[DFT-LDA] Na2HCl [R-3m]: elastic stiffness coefficient c13 = 16.01 GPa, elastic stiffness coefficient c33 = 50.51 GPa, elastic stiffness coefficient c44 = 17.95 GPa, Hill-averaged Poisson ratio = 0.263, polycrystalline longitudinal sound velocity = 4.888 km s⁻¹, speed of sound (shear waves, polycrystal) = 2.774 km s⁻¹
[DFT-LDA] HfZr2N3 [P-3m1]: mean density of states in a window of roughly ±0.2 eV centred on E_F = 0.301 states/eV per atom
[PBE+U] Na2TiMn3O8 [Cc]: a-axis length = 6.252 Å, unit-cell parameter b = 10.32 Å, lattice parameter c = 10.17 Å, conventional unit-cell parameter β = 97.10 °
[DFT (PBE)] Al2O3 [R3m], -2% equibiaxial strain in (0001): lattice strain Δd/d_0 of the (0001) planes = 0.974 %
[MACE-MPA-0 (machine-learned potential)] K5F3Cl2 [R-3m], P = 3 GPa: cell volume per atom = 22 Å³ per atom
[DFT (r2SCAN)] ZrNb3 [P2/m]: mean density of states in a window of roughly ±0.2 eV centred on E_F = 1.400 states/eV per atom, average Fermi velocity = 3.715 10⁵ m/s
[DFT (PBEsol)] stannite-type Cu2CdSnSe4, -0.8% equibiaxial strain in (001) (remark: without LO-TO splitting): highest optical phonon frequency at Γ = 226 cm^-1
[DFT-LDA] h-BN [P6_3/mmc], -3% biaxial strain parallel to (0001), zero out-of-plane strain: calculated direct band gap = 3.667 eV; vs measured: BN (hexagonal (layered), P63/mmc): smallest direct gap 6.42 eV (film, 300 K, photocurrent excitation spectroscopy)
[DFT (PBEsol)] Al3B3N5As [Cm]: cell volume per atom = 10 Å³ per atom
[PBE+D3(BJ)] TaMoS3Se [P3m1], -1% equibiaxial strain in (0001): lattice strain Δd/d_0 of the (0001) planes = 0.293 %
[vdW-DF-C09] BrF3 [Cmc2_1], -0.5% equibiaxial strain in (001) (remark: doubtful: it relaxed to a cell whose proportions differ from the given one's by over 8%): m_h* (harmonic average over directions) = 1.607 m_e, elastic strain energy = 0.067 meV/atom, average of the two in-plane principal stresses (tension taken as positive) = -0.143 GPa
[SevenNet-l3i5 (machine-learned potential)] BaCaHf2O6 [P4/mmm]: modulus of rigidity (Hill average) = 88.18 GPa, E_VRH = 224.0 GPa, elastic stiffness coefficient c11 = 326.1 GPa, elastic stiffness coefficient c12 = 83.61 GPa, elastic stiffness coefficient c13 = 77.75 GPa, elastic stiffness coefficient c33 = 329.6 GPa
[DFT (PBEsol)] NiCdCuAl [F-43m]: calculated energy gap = 0.0 eV
[DFT (PBE)] CuPt-ordered Ga0.5Al0.5As: modulus of rigidity (Hill average) = 40.22 GPa, E_VRH = 99.85 GPa, Hill-averaged Poisson ratio = 0.241, Vickers hardness (empirical model) = 6.073 GPa, polycrystalline longitudinal sound velocity = 5.220 km s⁻¹
[DFT (PBEsol)] SrBaZr2O6 [Pmm2]: cell volume per atom = 14 Å³ per atom
[DFT (PBEsol)] TaNbCo6 [P4/mmm]: elastic stiffness coefficient c33 = 406.9 GPa, elastic stiffness coefficient c44 = 184.5 GPa
[DFT (PBE)] HfTiNi2Sn2 [Pmn2_1], +1.5% equibiaxial strain in (100): calculated direct band gap = 0.320 eV
[DFT (r2SCAN)] antifluorite Rb2S [Fm-3m], -2% equibiaxial strain in (001): lowest ω_opt(Γ) (< 0 if imaginary) = 81.14 cm^-1
[DFT (PBEsol)] Lu2RhCoC2 [Pmmm]: mean density of states in a window of roughly ±0.2 eV centred on E_F = 0.528 states/eV per atom
[DFT (PBEsol)] Cr4CN3 [Pm-3m] (remark: not the ground state): elastic Debye temperature θ_D = 742.0 K
[DFT (r2SCAN)] InGa7PAs7 [Cm]: cell volume per atom = 23 Å³ per atom
[DFT (PBEsol)] Co3Ni4Cu3 [P3m1], -1% equibiaxial strain in (0001): mean density of states in a window of roughly ±0.2 eV centred on E_F = 0.918 states/eV per atom, spin polarisation of the electronic states near the Fermi level = -56.03 %, maximum site-projected spin moment = 1.736 μB, elastic strain energy = 3.075 meV/atom, average of the two in-plane principal stresses (tension taken as positive) = -4.618 GPa
[Stillinger-Weber (force field)] ordered Hg0.5Zn0.5Te [R3m]: lowest ω_opt(Γ) (< 0 if imaginary) = 45.26 cm^-1
[DFT (PBEsol)] CSi5 [C2/m]: ρ_calc = 2.568 g/cm3, mean distance to the closest neighbouring atom = 2.065 Å, a-axis length = 15.70 Å, unit-cell parameter b = 3.555 Å, lattice parameter c = 7.252 Å, conventional unit-cell parameter β = 103.1 °